- bismuth niobate [Cmc21]: PBEsol0 calculated lowest direct bandgap 4.630 eV [measured: BiNbO4 (P-1): optical gap = 3.36 eV (at an unstated temperature, by diffuse reflectance, on a polycrystal)]